Simulation summary

compound  symmetry  functional  result  observed
RbRa2SbBr2  No. 164  r2SCAN+rVV10  magnetization M 0.0 μB/atom  -
Tl2HfI6  P4/mnc  r2SCAN+rVV10  ρ_calc 6.38 g/cc; energy above the lowest-energy combination of other phases 21 meV/atom; cohesive energy 3.15 eV atom⁻¹  -
CdRh2Se4  No. 227  r²SCAN  average volume per atom 22 Å3/atom  -
CaYON  No. 123  r²SCAN  formation energy per atom -2.5 eV atom⁻¹  -
K2Mg(CO3)2  No. 166  HSE  average volume per atom 12 Å3/atom  -
triclinic TlSbS2  -  HSE  computed band gap Eg 1.9 eV  band gap = 1.54 eV (300 K, indirect, electroabsorption)
AgAsF6  No. 148  r²SCAN  computed lowest direct bandgap 2.90 eV  -
Ce2Si7  No. 65  GGA-PBEsol  Kondo-model probability of an empty cerium 4f shell 27 %; log10 of the Kondo temperature TK in K 3.7; 4f hybridization strength averaged over the 3 eV below the Fermi level 179 meV  -
Li2(N3)Cl  No. 72  GGA-PBE  formation energy per atom -0.7 eV atom⁻¹  -
monoclinic Dy2O3  C2/m  HSE  average volume per atom 14 Å3/atom  Dy2O3 (Ia-3): volume = 15.01 Å³/atom (diffraction)
La10Ru4I5  Pm  r2SCAN+rVV10  average volume per atom 34 Å3/atom  -
CrFeAs  No. 189  GGA-PBE  maximum local magnetic moment 2.46 Bohr magnetons; μ_0M_s 0.00 T; absolute value of the spin polarization at EF 0.0 %; E(lowest non-FM order) − E(FM) -56 meV per magnetic atom  ordered moment = 1.11 μB (single crystal, for Cr, 2.5 K, single-crystal neutron diffraction)